## Sc2Te (P63mc)
MS-B86bl results
electronic density of states near the Fermi level (within about 0.2 eV): 1.371 states/eV per atom

## PtAl4Ga (P4/mmm)
DFT (LDA) results
electronic density of states near the Fermi level (within about 0.2 eV): 0.261 states/eV per atom

## W5V2 (I4/mmm)
DFT (LDA) results
electronic density of states near the Fermi level (within about 0.2 eV): 0.510 states/eV per atom

## Hg3PdGa2Al3 (P-62m), at the lattice parameters of Mg3PdGa2Al3
optB88-vdW results
electronic density of states near the Fermi level (within about 0.2 eV): 0.369 states/eV per atom

## RuIrO4 (Cmmm), +3% uniaxial strain along [010], other dimensions held
optB88-vdW results
electronic density of states near the Fermi level (within about 0.2 eV): 0.507 states/eV per atom
E(ε) − E(0): 13.80 meV atom⁻¹
axial stress under uniaxial loading (tensile positive): 13.04 GPa

## PuSb (Fm-3m)
hybrid DFT (HSE06) results
electronic density of states near the Fermi level (within about 0.2 eV): 1.365 states/eV per atom
electron spin polarization in an energy window around EF: 88.57 %
maximum atom-resolved spin moment: 4.998 μB
experiment: ordered moment = 0.75 μB (single crystal, for Pu, neutron diffraction)

## Co3Pd (Imm2)
WC results
electronic density of states near the Fermi level (within about 0.2 eV): 0.901 states/eV per atom
mean carrier speed at the Fermi energy: 3.386 10⁵ m/s
electron spin polarization in an energy window around EF: -68.21 %
maximum atom-resolved spin moment: 1.783 μB

## CoAl5 (P4/mmm), at the lattice parameters of AgAl5
DFT-PBEsol results
electronic density of states near the Fermi level (within about 0.2 eV): 0.489 states/eV per atom

## Ti4N5 (I4/m), +3.6% shear, axes [110] and [001]
optB88-vdW results
electronic density of states near the Fermi level (within about 0.2 eV): 0.241 states/eV per atom

## LaTa2Si2C (P4/mmm)
vdW-DF-cx results
electronic density of states near the Fermi level (within about 0.2 eV): 0.537 states/eV per atom

## ZrTiV3Pt (R3m)
rMS-RPBEl results
electronic density of states near the Fermi level (within about 0.2 eV): 0.842 states/eV per atom

## Cu2SnTe3 (Imm2), +1.5% biaxial strain in (010), no Poisson relaxation
DFT-PBEsol results
electronic density of states near the Fermi level (within about 0.2 eV): 0.167 states/eV per atom
E(ε) − E(0): 4.793 meV atom⁻¹
average of the two in-plane principal stresses (tension taken as positive): 1.756 GPa